{"compound": "tantalum disulfide", "space_group": "R-3m", "system": "+1.2% uniaxial strain along [11-20]", "measured": "unstrained TaS2 (Fmm2): volume = 35.06 Å³/atom (diffraction)", "method": "rev-vdW-DF2", "average volume per atom [Å3/atom]": 19.5}
{"compound": "Ga5As2Sb3", "space_group": "R3m", "system": "-0.75% biaxial strain in the (0001) plane", "method": "PBEsol", "density of states within about 0.2 eV of the Fermi energy [states/eV per atom]": 0.032, "strain energy per atom [meV atom⁻¹]": 1.308, "mean in-plane stress σ∥ (positive = tensile) [GPa]": -0.980}
{"compound": "ZnPbP2", "space_group": "Aem2", "method": "LDA", "remark": "doubtful: it includes the strain energy of another functional's geometry", "ΔEf [eV/atom]": 0.03}
{"compound": "HfTa2Mn3", "space_group": "P4/mmm", "method": "MS-PBEl", "density of states within about 0.4 eV of the Fermi energy [states/eV per atom]": 0.642}
{"compound": "Sc2Zn2O5 (scandium zinc oxide)", "space_group": "P-3m1", "method": "TASK", "electron band mass [m0]": 0.53}
{"compound": "Ga7AlN8 (gallium aluminum nitride)", "space_group": "Cm", "method": "r²SCAN", "computed band gap [eV]": 2.56}
{"compound": "MoPt3", "space_group": "Pm-3m", "system": "-1.5% biaxial strain in the (001) plane", "method": "r²SCAN", "net magnetic moment μ [μB per atom]": 0.53}
{"compound": "NaGeSb", "space_group": "P6_3mc", "method": "PET-OMAD-S (machine-learned potential)", "lowest ω_opt(Γ) (< 0 if imaginary) [cm-1]": 31.98}
{"compound": "Ni-Ag-In compound NiAgIn2", "space_group": "P2_1/m", "method": "HSE06", "density of states within about 0.2 eV of the Fermi energy [states/eV per atom]": 0.324}
{"compound": "TaPdTe4 (tantalum palladium telluride)", "space_group": "Cm", "method": "r2SCAN+rVV10", "ΔEf [eV/atom]": -0.33}
{"compound": "La-Y-Mn-Sn compound La2YMn4Sn4", "space_group": "Immm", "method": "PET-OMat-S (machine-learned potential)", "remark": "not the ground state", "average volume per atom [Å3/atom]": 23.5}
{"compound": "C5H5ClIAs", "space_group": "P2_1/m", "method": "LDA", "directional harmonic mean hole mass ⟨1/mh*⟩⁻¹ [m0]": 2.703}
{"compound": "Sn6Ge5Si", "space_group": "P3m1", "system": "-1.6% biaxial strain in the (0001) plane", "method": "PBEsol", "remark": "doubtful", "strain energy per atom [meV atom⁻¹]": 4.622}
{"compound": "BaTi2O5", "space_group": "Pnma", "method": "B3PW91", "computed lowest direct band-gap energy E_dir [eV]": 4.935}
{"compound": "CaBiSe2F", "space_group": "P4/nmm", "method": "PBEsol", "imaginary part of the refractive index at 193 nm": 1.745}
{"compound": "C4H9NO4Se", "space_group": "Pc", "system": "at 2 GPa", "method": "rVV10", "computed lowest direct band-gap energy E_dir [eV]": 3.488}
{"compound": "C36H22Br3N10", "space_group": "P-1", "measured": "volume = 12.88 Å³/atom (293 K, diffraction)", "method": "MACE-MPA-0+D3(BJ) (machine-learned potential)", "average volume per atom [Å3/atom]": 12.5}
{"compound": "CdMoF6 (cadmium molybdenum fluoride)", "space_group": "R-3", "system": "-0.8% biaxial strain in the (0001) plane", "method": "r2SCAN+rVV10", "net magnetic moment μ [μB per atom]": 0.25}
{"compound": "shandite-type Ni3In2Se2", "system": "-0.5% uniaxial strain along [1-100]", "method": "LDA", "density of states within about 0.2 eV of the Fermi energy [states/eV per atom]": 0.550}
{"compound": "Sb8S9", "space_group": "R-3m", "system": "-2.4% uniaxial strain along [1-100]", "method": "optPBE-vdW", "average volume per atom [Å3/atom]": 26.4}
{"compound": "Co2Al2Si (cobalt aluminum silicide)", "space_group": "P-3m1", "method": "r²SCAN", "density of states within about 0.2 eV of the Fermi energy [states/eV per atom]": 0.588, "GH [GPa]": 105.8, "polycrystalline Young's modulus (Hill) [GPa]": 264.3, "c11 [GPa]": 312.8, "c12 [GPa]": 136.5, "c13 [GPa]": 89.34}
{"compound": "Ni-Cu-In compound NiCu2In3", "space_group": "P3m1", "system": "on the lattice of NiAg2In3", "method": "r²SCAN", "density of states within about 0.2 eV of the Fermi energy [states/eV per atom]": 0.434}
{"compound": "Cs2RbTaS2Se2", "space_group": "P2", "method": "r²SCAN", "electron band mass [m0]": 0.99}
{"compound": "W2Co3PtNi2", "space_group": "Pmm2", "system": "-1.5% uniaxial strain along [001]", "method": "HSE06", "computed band gap [eV]": 0.00}